DFT results

When Na$_2$AgAuTe$_2$ (Amm2) is calculated with HSE06 hybrid DFT (remark: doubtful: it includes the strain energy of another functional's geometry), the energy per atom referenced to the P-6m2 atomic arrangement is 1.605 meV atom⁻¹.
We ran RPA@r²SCAN on TiRuCu (I4mm) and found that its formation energy from the elements is -0.24 eV per atom.
When ScBiS (P4/nmm) is calculated with r2SCAN meta-GGA (remark: doubtful: the k-mesh, or the interpolation on it, may be too coarse), the mean density of states in a window of roughly ±0.2 eV centred on E$_F$ is 0.089 states/eV per atom.
We ran SCAN on CaMg2Hf9N3 (P-3m1) and found that its mean density of states in a window of roughly ±0.4 eV centred on E$_F$ is 0.581 states/eV per atom.
When CrPt$_4$CoP (P4/mmm) is calculated with PET-OMat-S (machine-learned potential), the Hill shear modulus is 76.33 GPa, the E$_{Hill}$ is 201.4 GPa, the C$_{11}$ is 288.2 GPa, the C$_{12}$ is 186.0 GPa, the C$_{13}$ is 117.9 GPa and the C$_{33}$ is 268.3 GPa.
We ran r2SCAN meta-GGA on Ga$_2$S$_2$Te (I4$_1$md) ((110) biaxial strain, ε$_∥$ = -3%, ε$_⊥$ = 0) and found that its m$_e$* is 0.38 m₀.
When InYGa (P-62m) is calculated with mBEEF, the mean density of states in a window of roughly ±0.2 eV centred on E$_F$ is 0.604 states/eV per atom.
Experiment gives MnTe (NiAs type, P63/mmc) an ordered moment of 5 μB (for Mn). When manganese monotelluride (I-4m2) is calculated with r2SCAN meta-GGA, the largest local spin magnetic moment μ$_{spin}$ is 4.474 Bohr magnetons.
We ran DFT (PBEsol) on In$_2$BPAs$_2$ (Pm) and found that its reflectivity at 589 nm is 42.66 %, its refractive index at 589 nm is 4.021, its k (589 nm) is 1.685, its refractive index at 193 nm is 1.208 and its k (193 nm) is 2.399.
We ran DFT (PBEsol) on FeGaO$_4$ (I4$_1$md) (-1.6% equibiaxial strain in (001)) and found that its total magnetic moment per atom is 0.00 μB/atom.
Experimentally, LaFeO3 (Pnma) has a volume of 12.14 Å³/atom (275 K, diffraction). When lanthanum iron oxide (R-3c) is calculated with SOGGA, the volume per atom is 11.1 Å³/atom.
We ran DFT (PBEsol) on Y$_3$MnAl$_3$Ga$_2$ (P-62m) and found that its volume per atom is 19.4 Å³/atom.